Computed values

GGA-PBEsol run on CaSr₃SiGeO₈ [No. 5] (remark: doubtful) finished: mh* (harmonic average over directions) = 2.121 m_0
GGA-PBEsol run on BiAlCsH [No. 156] (remark: doubtful) finished: total (electronic + ionic) dielectric constant = 13.1
TM run on SrPt3Sn2 [P6/mmm] finished: formation energy = -0.65 eV atom⁻¹
PET-OMAD-S (machine-learned potential) run on W₅MoTa₄ [No. 123] finished: VRH shear modulus G = 74.07 GPa, Young's modulus E in the Hill approximation = 201.6 GPa, elastic tensor component C11 = 346.7 GPa, elastic tensor component C12 = 191.9 GPa, elastic tensor component C13 = 189.3 GPa, elastic tensor component C33 = 340.7 GPa
r²SCAN run on Ca₆SeS₅ [No. 189] finished: electron effective mass m* = 0.51 m_0
HSE06+D3 run on Na₂TeI₆ [No. 162], lattice parameters set to Ag₂TeI₆ values finished: theoretical minimum direct band gap = 2.524 eV
DD-r2SCANH run on Al₂MgGeN₄ [No. 82] finished: theoretical minimum direct band gap = 5.158 eV
AM05 run on RhMg₂ [No. 164] finished: electronic density of states near the Fermi level (within about 0.2 eV) = 0.451 states/eV per atom
GGA-PBEsol run on AlNaI₄ [No. 82] finished: electron effective mass m* = 0.39 m_0
optB88-vdW run on AlLaLi₂O₄ [No. 121] finished: electron effective mass m* = 1.09 m_0
GGA-PBEsol run on Na3Ba2CaP2As [Amm2] (remark: without LO-TO splitting) finished: highest phonon wavenumber at q = 0 (without LO–TO splitting) = 226 cm^-1
GGA-PBEsol run on rock-salt SrO [No. 225] finished: volume per atom = 16.8 Å3/atom; vs lab value: volume 17.01 Å³/atom (diffraction)
SCAN+rVV10 run on Hg3AsClI2 [Pm] finished: formation energy = -0.41 eV atom⁻¹
r²SCAN run on orthorhombic Ga₂Se₃ finished: ρ = 4.946 g/cm^3, average nearest-neighbor distance = 2.382 Å, unit cell dimension a = 3.856 Å, cell parameter along the b axis = 11.64 Å, lattice parameter c = 5.627 Å, mean first-shell distance at the Se site = 2.428 Å
HSE run on Al₃CoTi₂ [No. 166], lattice parameters set to Ti₂AgAl₃ values finished: min. optical phonon freq. at Γ (imag. as negative) = 84.63 cm^-1
TPSS run on InAu₂AgSb₂ [No. 115] (remark: doubtful: it includes the strain energy of another functional's geometry) finished: formation energy = 0.00 eV atom⁻¹